ordered MoSe0.5Te1.5 (P3m1, no. 156), -3% uniaxial strain along [0001]
functional: rev-vdW-DF2
calculated energy gap: 0.37 eV

Mn3CoNi4 (Cmmm), -0.8% biaxial strain in the (001) plane
functional: GGA-PBE
remark: doubtful
magnetic moment per atom: 1.84 μ_B/atom

FeLiAs (P4/nmm, no. 129), spins ferromagnetic
functional: GGA-PBE
unit-cell edge length a: 3.780 Å
c-axis lattice parameter: 6.122 Å
crystal density: 5.230 g/cm3
mean nearest-neighbour distance: 2.460 Å
experiment: FeLiAs (P4/nmm): a = 3.776, c = 6.357 Å (single crystal, 300 K, single-crystal X-ray diffraction)

Li2HfMoO6 (C2), -1.6% biaxial strain in the (010) plane
functional: PBE0@PBE
calculated energy gap: 5.13 eV